First-principles data

According to DFT-PBEsol, PbSi₃ (space group P4̄m2, no. 115) has an average volume per atom of 24.1 Å³/atom.
At the DFT-PBE level, α-NaS shows a hole effective mass mh* harmonically averaged over directions of 1.058 m₀.
When unstrained Sb2S3 (Pnma) is measured, the volume is 24.37 Å³/atom (diffraction). At the SevenNet-0+D3(BJ) (machine-learned potential) level, Sb₂S₃ (space group C2/m, no. 12) (-4.5% uniaxial strain along [100]) shows an average volume per atom of 22.8 Å³/atom.
At the B3LYP level, HfSSe (space group P2/m, no. 10) (-1.5% biaxial strain in the (100) plane) shows a computed minimum direct band gap of 1.740 eV.
When unstrained SiC (6H, P63mc) is measured, the electron mass is 0.69 m_e. According to GFN1-xTB (tight binding), 8H-SiC (+1.6% biaxial strain in the (10-10) plane, other dimensions held) has an electron effective mass of 0.53 m₀.
According to DFT (LDA), ordered W₀.₁₂₅Mo₀.₈₇₅ (space group P2/m, no. 10) (+2.4% biaxial strain in the (100) plane) has a longest W–neighbour distance in the first coordination sphere of 2.763 angstrom and a strain perpendicular to the (100) plane of -2.252 %.
According to revPBE, InAl₂GaS₆ (space group R3, no. 146) (+3.6% biaxial strain in the (11-20) plane, other dimensions held) has a computed Eg of 1.35 eV.
At the DFT-PBEsol level, TiSi (space group Cmmm) (+1.6% uniaxial strain along [001], other dimensions held) shows a lowest zone-center optical phonon frequency (negative if imaginary) of 135.2 cm^-1.